DFT results

Calculations on Mg₅ZnO₆ (P31m) with PET-OMAD-S (machine-learned potential) yield a cell volume per atom of 12 Å³ per atom. With SevenNet-0+D3(BJ) (machine-learned potential), we obtain for Ba₅N₂S₂ (C2/m) a cell volume per atom of 30 Å³ per atom. With r²SCAN, we obtain for pyrite-type RuS₂ a cell volume per atom of 15 Å³ per atom. When it is measured, the volume is 14.72 Å³/atom (diffraction). With r2SCAN+SOC, we obtain for epsilon-Au₃In (9 GPa) a cell volume per atom of 17 Å³ per atom. In experiments on Au3In (Pmmn) at ambient pressure, the volume is 17.98 Å³/atom (diffraction).